First-principles data

Within LDA, GaBiS2 [C2/c] is found to have an atomic volume of 22.1 Å^3/atom. Mn2SiSe4 [I-42m] was studied in PET-OMat-S (machine-learned potential) (remark: doubtful: it relaxed to a cell whose proportions differ from the given one's by over 8%), where its atomic volume equals 26.8 Å^3/atom. Measurements on C3Cl3N3 (Pmmn) at ambient pressure find a volume of 21.63 Å³/atom (diffraction). Within rVV10, C3Cl3N3 [C2/c] (at 2 GPa) is found to have an atomic volume of 15.1 Å^3/atom. Within PBEsol, Ta3Ga4 [Immm] is found to have an atomic volume of 15.9 Å^3/atom. La2Au2AlInGa4 [Pmm2] was studied in r²SCAN+rVV10+SOC, where its atomic volume equals 21.0 Å^3/atom. When SiS2 (I-42d) is measured, the volume is 21.34 Å³/atom (diffraction). silicon disulfide [C2/m] was studied in PET-OMat-S+D3(BJ) (machine-learned potential), where its atomic volume equals 16.8 Å^3/atom. Within r2SCAN, Ti3Si5C8 [P3m1] is found to have an atomic volume of 11.4 Å^3/atom. LaAu5 [P6/mmm] was studied in r2SCAN, where its atomic volume equals 21.1 Å^3/atom. Rb2SrSn2Te4 [C2/m] was studied in MACE-MPA-0 (machine-learned potential), where its atomic volume equals 40.2 Å^3/atom. Within HSE06, YPdSb2 [P4/nmm] is found to have an atomic volume of 23.3 Å^3/atom. Within HSEsol, Nb2VPt [P4_2/mmc] (spins ferromagnetic) (remark: doubtful) is found to have an atomic volume of 15.8 Å^3/atom. Within HSE06, SrMg2Au2Si2 [R-3m] is found to have an atomic volume of 20.7 Å^3/atom. Cu4GaGe3 [R3] was studied in SevenNet-l3i5 (machine-learned potential), where its atomic volume equals 15.1 Å^3/atom. Experiment gives Ag3PO4 (P-43n) a volume of 13.68 Å³/atom (diffraction). Within MACE-MPA-0+D3(BJ) (machine-learned potential), silver phosphate [P-43n] is found to have an atomic volume of 13.9 Å^3/atom. Within PBEsol, TaMo8 [I4/mmm] (+1.5% biaxial strain in the (100) plane) is found to have an atomic volume of 15.8 Å^3/atom. Within PBEsol, Co2AgNi5 [P2] (-0.75% biaxial strain in the (001) plane) is found to have an atomic volume of 11.1 Å^3/atom. Ca2Ir3As4 [P4mm] (+1.5% uniaxial strain along [001]) was studied in TM, where its atomic volume equals 18.7 Å^3/atom. Within r2SCAN, NiCuAl4 [C2/m] is found to have an atomic volume of 13.6 Å^3/atom. As measured, NiFe (P4/mmm) has a volume of 11.49 Å³/atom (diffraction). Within EAM (force field), L10 NiFe is found to have an atomic volume of 10.3 Å^3/atom. Zr8C4O [P-4m2] (+1% biaxial strain in the (001) plane) was studied in PBEsol, where its atomic volume equals 15.6 Å^3/atom. Mn2Al [I4/mmm] (-0.5% biaxial strain in the (110) plane) was studied in r2SCAN, where its atomic volume equals 11.2 Å^3/atom. Within PBEsol, MnCo3Al2 [P-3m1] (-1.5% uniaxial strain along [0001]) is found to have an atomic volume of 11.1 Å^3/atom. ZrGe2O6 [P-31m] was studied in LDA, where its atomic volume equals 10.2 Å^3/atom. Within PBEsol, Al4GaN4As [I-4m2] (+3% uniaxial strain along [001]) is found to have an atomic volume of 12.6 Å^3/atom.